Calculations on a nanosheet of MoSSe in #12 (number of layers: 2) with HSE06@PBE yield a calculated band gap of 1.7 eV. In the lab, MoSSe (P3m1) shows an optical gap of 1.68 eV (film, 1 layer, photoluminescence). With LDA, we obtain for the (10-10) surface of Ta2Nb2BC in P-3m1 (8.1 Å film) a calculated band gap of 0.0 eV. With r²SCAN, we obtain for the (100) surface of WRuN in P4/nmm (5.6 Å film) a calculated band gap of 0.0 eV. Calculations on the ordered YSc0.5In0.5N2 (100) surface in #119 (4.8 Å thick) with PBE0+D3(BJ) yield a calculated band gap of 2.6 eV. Calculations on rhombohedral BaTiO3 in R3m with optB88-vdW yield a calculated band gap of 2.4 eV. Experimentally, BaTiO3 (tetragonal, P4mm) has a band gap of 3.26 eV (298 K). Calculations on NiAs-type MoN in #194 with optB88-vdW yield a calculated band gap of 0.0 eV. Experiment gives MoN (hexagonal, ordered, P63mc) a band gap of 0 eV (a metal, no gap). With HSE, we obtain for a thin film exposing the (010) face of Zn2MgO3 (~15 Å thick ({110} of the parent cubic lattice), outermost Zn replaced by Cd) a calculated band gap of 2.3 eV. Calculations on the Nb2C (100) surface in #62 (21.7 Å thick) with GGA-PBE yield a calculated band gap of 0.0 eV. In the lab, bulk NbC0.5 (alloy, orthorhombic) shows a band gap of 0 eV (a metal, no gap). Calculations on the PbSbAsO6 (11-20) surface in #149 (7.8 Å thick) with HSE06@PBE yield a calculated band gap of 4.0 eV. Calculations on the (110) surface of WGeSi in I4mm (9.2 Å film) with GGA-PBEsol yield a calculated band gap of 0.0 eV. With GGA-PBEsol, we obtain for the hexagonal Gd2O3 (0001) surface in #164 (17.5 Å thick) a calculated band gap of 3.0 eV. In the lab, bulk Gd2O3 (bixbyite, Ia-3) shows a band gap of 5.3 eV. Calculations on the GaN (10-10) surface (5.6 Å thick) with GGA-PBE yield a calculated band gap of 1.8 eV. In experiments on bulk GaN (hexagonal, P63mc), the band gap is 3.45 eV. Calculations on the ordered Sc0.5Al0.5N (010) surface in #12 (7.6 Å thick) with HSE yield a calculated band gap of 1.8 eV. Calculations on MoTi in #12 with GGA-PBE yield a calculated band gap of 0.0 eV. With PBE0@PBE, we obtain for the ordered Mg0.5Zn0.5F2 (100) surface in #65 (6.7 Å thick) a calculated band gap of 7.5 eV. Calculations on FeGa2F9 in P-3m1 with PBE+U yield a calculated band gap of 3.8 eV. With PBEsol+D3(BJ), we obtain for ordered GaSe0.5S0.5 in #160 a calculated band gap of 0.9 eV. With HSE, we obtain for a thin film exposing the (110) face of InAs (~11 Å thick) a calculated band gap of 1.3 eV. With GGA-PBE, we obtain for a thin film exposing the (110) face of RhFe (roughly 10 Å in thickness, outermost Fe sites occupied by Al) a calculated band gap of 0.0 eV. Calculations on LuNaO2 in #141 with PBE0@PBE yield a calculated band gap of 6.6 eV. With WC, we obtain for the Cd3Sc (0001) surface in #194 (9.6 Å thick) a calculated band gap of 0.0 eV. Calculations on the Ni3Cr (100) surface in #139 (3.5 Å thick) with revPBE (remark: not the ground state) yield a calculated band gap of 0.0 eV. Calculations on Bi2O2BrCl in Imma with LDA yield a calculated band gap of 2.2 eV. With LDA, we obtain for a nanosheet of SnPb2O3 in #11 (layer number N = 1) a calculated band gap of 2.4 eV. Calculations on the Ru2CrZr (110) surface in #123 (8.9 Å thick) with GGA-PBEsol yield a calculated band gap of 0.0 eV. With PBE0@PBE, we obtain for a thin film exposing the (11-20) face of GaLiS2 (≈8-Å-thick layer with the outermost S substituted by Te, indices in the ordered crystal's lattice basis) a calculated band gap of 3.4 eV. With r²SCAN0+D4, we obtain for the ordered Cd0.75Zn0.25O (010) surface in #12 (8.2 Å thick) (remark: doubtful: the step to a band edge, which was taken from another method's bands, may not hold here) a calculated band gap of 1.6 eV. Experiment gives bulk Cd0.75Zn0.25O (alloy, Fm-3m) an optical gap of 2.8 eV. Calculations on NaK2Cl3 in #164 with HSE06@PBE yield a calculated band gap of 6.2 eV. With GGA-PBEsol, we obtain for the AlRh3 (0001) surface in #194 (8.6 Å thick) a calculated band gap of 0.0 eV. Calculations on a thin film exposing the (10-10) face of NiFe2 (t_film ≈ 10 Å, surface ∥ parent {211}_cubic) with AM05 yield a calculated band gap of 0.0 eV. With LDA, we obtain for SnInAg in #156 a calculated band gap of 0.0 eV. Calculations on the SnGeSi4 (010) surface in #44 (H-passivated thin film, t = 4.0 Å) with HSE yield a calculated band gap of 2.3 eV.